DFT results

When YZnGa (space group P63mc) is calculated with HSE06, the calculated band gap is 0.00 eV.

When silicon phosphide (SiP) (space group R-3m) is calculated with LAK, the calculated band gap is 0.98 eV. In the lab, SiP (Cmc21) shows a band gap of 1.71 eV.

When Y3InN (space group Pm-3m) (+0.75% biaxial strain in the (001) plane) is calculated with r2SCAN+SOC, the volume is 22.5 Å³/atom.

When CaInSiH (space group P3m1) is calculated with PET-MAD-S 1.6 (machine-learned potential), the energy of formation is -0.30 eV/atom.

We ran GGA-PBEsol on magnesium cyanamide (MgCN2) (space group R-3m) ((0001) in-plane biaxial strain of -1%) and found that its lowest optical phonon at the zone centre (negative if imaginary) is 262.1 cm⁻¹, its mean electronic relative permittivity is 3.390, its long-wavelength refractive index (mean over directions) is 1.841 and its birefringence (extraordinary less ordinary index) is 0.549.

When Ti2AlN (space group R-3m) is calculated with GGA-PBEsol, the density of states within about 0.2 eV of the Fermi level is 0.455 states/eV per atom, the mean Fermi velocity is 3.262 10⁵ m/s, the Drude plasma energy (mean over directions) is 3.566 eV, the Drude plasma energy (in the basal plane) is 3.498 eV, the Drude plasma energy (along c) is 3.699 eV and the resistivity times mean free path, ρλ (mean over directions) is 15.63 10⁻¹⁶ Ω m².

We ran HSE06 on NbV2C2 (space group R-3m) (remark: without LO-TO splitting) and found that its top optical phonon is 658 cm-1.

We ran r²SCAN on SrMgYWO6 (space group Cm) (remark: without LO-TO splitting) and found that its top optical phonon is 782 cm-1.

We ran r2SCAN+SOC on LaPdIn2Si (space group Imm2) and found that its energy of formation is -0.63 eV/atom.

We ran r²SCAN on LaCuIn3 (space group I4mm) and found that its lattice constant a is 4.559 Å, its lattice constant c is 11.51 Å, its density is 7.589 g/cm³ and its mean distance to the nearest neighbour is 2.735 Å.

When Cd3ZnSeTe3 (space group Pmm2) is calculated with r²SCAN, the lattice constant a is 4.475 Å, the lattice constant b is 8.959 Å, the lattice constant c is 6.357 Å, the density is 5.632 g/cm³ and the mean distance to the nearest neighbour is 2.660 Å.

When Ga5N3As2 (space group R3m) (at 2.5 GPa) is calculated with GGA-PBEsol, the volume is 15.0 Å³/atom.

When KNaMg2P2 (space group P4mm) is calculated with PET-MAD-S 1.6+D3(BJ) (machine-learned potential), the volume is 22.7 Å³/atom.

We ran GGA-PBEsol on BaNiSnGe2 (space group I4mm) and found that its bulk modulus is 75 GPa.

We ran r²SCAN on Ga2Ge2O7 (space group C2/m) and found that its volume is 11.2 Å³/atom.

We ran PET-OMat-S+D3(BJ) (machine-learned potential) on lithium zinc phosphide (LiZnP) (space group F-43m) and found that its bulk modulus is 74 GPa.